DFT results

BaAl$_2$O(BO$_3$)$_2$ in No. 155, start: HSE06; G₀W₀@HSE06; lowest direct HSE06+G0W0 bandgap 8.50 eV; minimum direct gap minus fundamental gap (G0W0 on HSE06) 0.02 eV [expt.: optical gap 6.19 eV]
YInTe$_2$ in No. 166, start: HSE06; G₀W₀@HSE06; lowest direct HSE06+G0W0 bandgap 1.65 eV; minimum direct gap minus fundamental gap (G0W0 on HSE06) 1.01 eV
GeAs$_4$Te$_8$ in No. 216, start: HSE06; G₀W₀@HSE06; lowest direct HSE06+G0W0 bandgap 0.86 eV; minimum direct gap minus fundamental gap (G0W0 on HSE06) 0.56 eV
cubic silver(I) phosphate, start: HSE06; G₀W₀@HSE06; lowest direct HSE06+G0W0 bandgap 2.87 eV; minimum direct gap minus fundamental gap (G0W0 on HSE06) 0.14 eV
ordered Hg$_{0.75}$Cd$_{0.25}$Te in No. 215, start: HSE06; G₀W₀@HSE06; lowest direct HSE06+G0W0 bandgap 0.43 eV; minimum direct gap minus fundamental gap (G0W0 on HSE06) 0.00 eV